- GeAs in C2/c, no. 15: r2SCANh magnetic moment per atom 0.00 Bohr magnetons per atom
- CoCuBe2 in P4/mmm, interstitial H: r2SCAN meta-GGA (remark: in a cell of 16 atoms) H binding energy (one added atom) -0.42 eV, V(host + one H atom) − V(host) 4.1 Å³
- NbSbO5 in Cc: r2SCAN meta-GGA V/N 11.8 Å³ per atom
- BeZnSi2As4 in I-42m, no. 121: r2SCAN meta-GGA V/N 20.1 Å³ per atom
- Si15C17 in P-42m, no. 111: r2SCAN meta-GGA shear modulus G 209 GPa, Young's modulus 483 GPa
- zinc blende CdS: HSE06 hybrid DFT formation energy -0.77 eV per atom; vs measured: formation enthalpy -0.765 eV per atom (give or take 0.022, at 298 K, by oxide melt solution calorimetry)
- PdGaSn (110) in F-43m, no. 216: r2SCAN meta-GGA surface energy γ 0.83 J/m^2
- MnNiGe (11-21) in P-62m, no. 189, slab: large: RPBE Ead of H using RPBE -0.46 eV
- LuYO2(O2) in Cm, no. 8: r2SCAN meta-GGA magnetic moment per atom 0.00 Bohr magnetons per atom
- GaOF in Pmmn, no. 59: HSE06 hybrid DFT calculated direct gap Eg^dir 5.08 eV, calculated energy gap including spin-orbit interaction 5.08 eV
- Ca5Ag3 in I4/mcm, no. 140: r2SCAN+rVV10 mass per unit volume 3.74 g cm⁻³, energy above the convex hull of competing phases -8 meV per atom, energy of cohesion 2.81 eV per atom, density of states at the Fermi energy 0.64 per eV per atom
- Rb2K2OCl2 in I4/mmm: r2SCAN+rVV10 mass per unit volume 2.65 g cm⁻³, energy above the convex hull of competing phases 23 meV per atom, energy of cohesion 3.08 eV per atom
- Ta17Mo18CuC18 in P3m1, no. 156, non-spin-polarized: r2SCAN meta-GGA mass per unit volume 11.97 g cm⁻³, energy of cohesion 7.35 eV per atom, density of states at the Fermi energy 0.314 per eV per atom
- double perovskite Sr2InTaO6: HSE06 hybrid DFT calculated bandgap energy 5.88 eV; vs measured: band gap 3.84 eV (powder, diffuse reflectance)
- Li2WO4 in Fd-3m, no. 227: r2SCAN meta-GGA STH binding energy 0.62 eV, hole polaron level depth (ε_pol − E_VBM) 2.03 eV
- Pt2Ti4N3 in P-3m1, (01-13) surface: DFT (PBEsol) vacuum work function 3.75 eV
- HgSi2O4 in P3m1: HSE06 hybrid DFT V/N 23.5 Å³ per atom
- KAg3O4 in Pm-3n, no. 223, neutral missing O atom, O-rich: r2SCAN meta-GGA energy of formation 0.93 eV
- Rb2PtSe2 in Immm, no. 71: G0W0@r2SCAN (with r2SCAN's spin-orbit coupling added) calculated min. direct gap (G0W0, incl. SOC) 2.91 eV, calculated direct QP gap minus fundamental QP gap (G_0W_0, SOC included) 0.51 eV
- Sr21Ti9O40 in P1, no. 1: r2SCAN meta-GGA formation energy -3.22 eV per atom
- SrIrGa4 (211) in Pmma, no. 51: r2SCAN meta-GGA surface energy γ 0.98 J/m^2
- ReB in P-3m1, no. 164: r2SCAN meta-GGA mass per unit volume 15.62 g cm⁻³, energy of cohesion 7.24 eV per atom, density of states at the Fermi energy 0.308 per eV per atom
- KNa2Cu2AgP2 in C2/m, no. 12: r2SCAN meta-GGA r2SCAN high-frequency relative permittivity 9.59
- Ag3BiF6 in P2_1/c, no. 14: r2SCAN+rVV10, averaged at 300 K direction-averaged hole mass 1.86 m₀
- CuFe3(PO4)4 in Pm, no. 6: r2SCAN+U+rVV10 B0 64 GPa
- Ga24NbB7N32 in P1: HSE06 hybrid DFT (remark: the magnetic order is undecided) magnetic moment per atom 0.03 Bohr magnetons per atom
- GaSi22O44(AsO4) in C2: r2SCAN meta-GGA shear modulus G 41 GPa, Young's modulus 92 GPa
- LiBaAgSnS4 in I-4, no. 82: r2SCAN+rVV10 formation energy -1.20 eV per atom
- Ti8IrTaO20 in I-4: r2SCAN meta-GGA mass per unit volume 5.12 g cm⁻³, energy above the convex hull of competing phases 52 meV per atom, energy of cohesion 6.69 eV per atom
- KPa2P3 in P-3m1, no. 164: r2SCAN meta-GGA formation energy -1.17 eV per atom
- Ti10V2Mo4N15 in I4/mmm, no. 139: r2SCAN meta-GGA shear modulus G 184 GPa, Young's modulus 458 GPa
- La8CoTe7 in Fm-3m, no. 225: r2SCAN+rVV10 calculated bandgap energy 0.00 eV